Simulation summary

Ho3TaO7 in C222_1, #20 was studied in r2SCAN meta-GGA, where its shear elastic modulus equals 91 GPa and its Young's modulus of elasticity equals 229 GPa.
Within r2SCAN meta-GGA, Zr2TcOs in Fm-3m is found to have a ρ of 11.15 g/cc, an energy relative to competing phases of -14 meV atom⁻¹, a cohesive energy of 6.99 eV atom⁻¹ and a DOS(EF) of 0.56 per eV per atom.
Within HSE06 hybrid DFT, SiTeO4 in Pnma, #62 is found to have a theoretical smallest direct band-gap energy Eg,dir of 5.11 eV, a theoretical E_gap with SO coupling of 4.98 eV, a ρ of 3.95 g/cc and an energy relative to competing phases of 87 meV atom⁻¹.
Within HSE06+D3, Sr3Pb5TeBr14 in P2_1/m, #11 is found to have a formation enthalpy of -1.47 eV atom⁻¹.
Within r2SCAN meta-GGA, LuAgPb in F-43m, #216 (wavelength: 633, thickness: 10) is found to have a chroma √(a*² + b*²) of 2, a solar-weighted absorptance of a planar surface of 49 %, a visible light transmittance of a film 10 nm thick of 19 %, a hyperbolic bandwidth of 0.00 eV and a difference in %R between polarizations (λ = 633 nm) of 0 points.
Sr2GaAlSi2 in Pmm2, #25 was studied in linear response in PBEsol, where its λep equals 1.07.
Li4HgP2 in Immm, #71 was studied in HSE06 hybrid DFT, where its theoretical smallest direct band-gap energy Eg,dir equals 1.89 eV.
La3Y3Ir2 in P2_1/m, #11 was studied in r2SCAN meta-GGA, where its largest atomic magnetic moment equals 0.07 μB, its saturation magnetisation μ_0M_s equals 0.05 T and its abs(P(EF)) equals 6 %.
ScPd6In in Fm-3m, #225 was studied in r2SCAN meta-GGA, where its formation enthalpy equals -0.67 eV atom⁻¹.
Within DFT (PBEsol), CaRhSi2 in P21/m is found to have a ρ of 4.66 g/cc and a DOS(EF) of 0.31 per eV per atom.
Within r2SCAN meta-GGA, TiMo3B4 in Amm2, #38 is found to have a ρ of 7.67 g/cc, an energy relative to competing phases of 5 meV atom⁻¹, a cohesive energy of 6.48 eV atom⁻¹ and a DOS(EF) of 0.45 per eV per atom.
Cs2AgVS4 in Fddd, #70 was studied in r²SCAN+rVV10, where its ρ equals 3.79 g/cc, its energy relative to competing phases equals -40 meV atom⁻¹ and its cohesive energy equals 3.91 eV atom⁻¹.
KNaTe in Pnma, #62 was studied in r²SCAN+rVV10, where its mean atomic volume equals 33.2 A^3/atom. Measurements on KNaTe (Pnma) find a volume of 33.78 Å³/atom (diffraction).
Within r²SCAN+rVV10, RbInGe in P6_3/mmc, #194 is found to have a ρ of 4.44 g/cc, an energy relative to competing phases of 21 meV atom⁻¹, a cohesive energy of 2.73 eV atom⁻¹ and a DOS(EF) of 0.01 per eV per atom.
Within r2SCAN meta-GGA, Li15Cu8As6 in R-3m (wavelength: 633, thickness: 10) is found to have a CIE 1976 colour parameter b* of 9, a chroma √(a*² + b*²) of 11, a solar-weighted absorptance of a planar surface of 60 %, a visible light transmittance of a film 10 nm thick of 34 %, a hyperbolic bandwidth of 0.00 eV and a difference in %R between polarizations (λ = 633 nm) of 7 points.
Within r²SCAN+rVV10, from the optical spectrum, Y7Ru2Rh4Cl2 in I4/mmm, #139 (wavelength: 633, thickness: 10) is found to have a conduction-electron plasma energy of 3.32 eV.
BaPtAl in P213 was studied in r2SCAN meta-GGA, where its solar-weighted absorptance of a planar surface equals 52 %, its localized surface plasmon resonance quality factor −ε1/ε2 at 633 nm equals 0.00, its reflectance at 633 nm equals 41 %, its visible light transmittance of a film 10 nm thick equals 28 % and its difference in %R between polarizations (λ = 633 nm) equals 0 points.
Rb3Ag3Sn14Sb6 in Pm-3, #200 was studied in r²SCAN+rVV10, where its ρ equals 5.53 g/cc, its energy relative to competing phases equals 68 meV atom⁻¹ and its cohesive energy equals 3.07 eV atom⁻¹.
Na3TaO4 in C2/m, #12 was studied in r2SCAN meta-GGA, where its theoretical band-gap energy equals 4.49 eV.
Within r²SCAN+rVV10, Li2RaBi2 in P4/nmm is found to have a lowest principal plasma energy of 0.81 eV and a solar-weighted absorptance of a planar surface of 50 %.
Cu3NiS8 in R-3, #148 was studied in r2SCAN meta-GGA, where its hyperbolic bandwidth equals 0.00 eV, its chroma √(a*² + b*²) equals 20, its perceptual lightness L* equals 49, its a* (CIE 1976 L*a*b*) equals 4, its CIE 1976 colour parameter b* equals -19 and its lowest principal plasma energy equals 3.80 eV.
Sr2AsI in R-3m was studied in r²SCAN+rVV10, where its net magnetic moment μ equals 0.00 μ_B/atom.
Within r²SCAN+rVV10, SnClF in Pna2_1, #33 is found to have a net magnetic moment μ of 0.00 μ_B/atom.
Within DFT (PBEsol), La3HoO4Te2 in Amm2, #38 is found to have a mean atomic volume of 20.8 A^3/atom.